formula	space group	system	measured	theory	calculated bandgap [eV]
Hf4Si3Ge	Pmm2	-	-	PBEsol	0.00
half-Heusler lithium zinc nitride	-	under uniaxial strain of +0.5% in the [111] direction	unstrained LiZnN (F-43m): band gap = 1.91 eV (at an unstated temperature)	SCAN	1.00
Fr1 Lu1 Se2	R-3m	+1.6% (10-10) biaxial strain, out-of-plane dimension fixed	-	HSE06	2.57
LaNbO4	I41/a	+1.6% biaxial strain in the (001) plane	unstrained LaNbO4 (monoclinic fergusonite, C2/c): band gap = 4.35 eV (powder, UV-vis diffuse reflectance)	HSE06	5.83
osmium tetroxide (OsO4)	I-42m	P = 6 GPa	-	DSH	5.76
SrCuGe2	R-3m	-	-	HISS+SOC	0.00
As2 Au1 Cs4 Cu1	C2/m	P = 8 GPa	-	DD-r²SCANH	1.30
hafnium silicate (HfSiO4)	I4_1/amd	-	HfSiO4 (amorphous): band gap = 6.0 eV	RS-DDH	8.11
Cu4Sn2S2Te3Se	P1	-	-	LDA	0.00
C1 Ge3 Hf1 Pb1 Si2	Cm	-	-	r²SCAN+SOC	0.00
Cu2SiS3	Cmc21	+0.75% biaxial strain in the (010) plane	unstrained Cu2SiS3 (phase not stated): band gap = 2.56 eV	r2SCAN	1.51
Bi2 Ca1 O6 Ti1	R3	-	-	HSE06	4.12